First-principles data

Cd2SSe, sheet by MACE-MPA-0 (machine-learned potential) -> mean in-plane Young's modulus of the sheet 50.90 N/m
rhombohedral gallium aluminum nitride (GaAl6N7) (R3m), external pressure of 10 GPa by PBEsol -> hole mass (harmonic mean over directions) 0.735 m_e
Pb2SnTiO6 (P4/mmm) by PBE -> lattice constant a 4.060 Å, lattice constant c 8.061 Å, density 8.459 g/cm³, mean distance to the nearest neighbour 2.156 Å
cubic barium lanthanum iron oxide (BaLaFe2O6) (Fm-3m), uniaxial strain ∥ [111]: -3% by r²SCAN -> net moment 0.80 μB/atom
monoclinic Ni3WGeSi3 (Pm) by PBEsol -> computed band gap 0.00 eV
t-ZrO2, external pressure of 8 GPa by PBEsol (remark: doubtful) -> lattice constant a 3.540 Å, lattice constant c 5.074 Å, mean distance to the nearest neighbour 2.066 Å, mean distance from the Zr site to its 8 nearest neighbours 2.184 Å; vs experimental value: ZrO2 (P42/nmc) at ambient pressure: a = 3.599, c = 5.159 Å (powder X-ray diffraction)
trigonal ordered Mg0.375Zn0.625O (P3m1), -1% isotropic strain within the (11-20) plane by PBE+D3(BJ) -> computed smallest direct gap 1.387 eV
monoclinic PbSnGeSi3N8 (Pm), +2% isotropic strain within the (001) plane by PBE -> lattice constant a 8.144 Å, lattice constant b 3.191 Å, lattice constant c 8.075 Å, density 5.331 g/cm³, mean distance to the nearest neighbour 1.818 Å, shortest distance from Pb to its first shell of neighbours 2.081 Å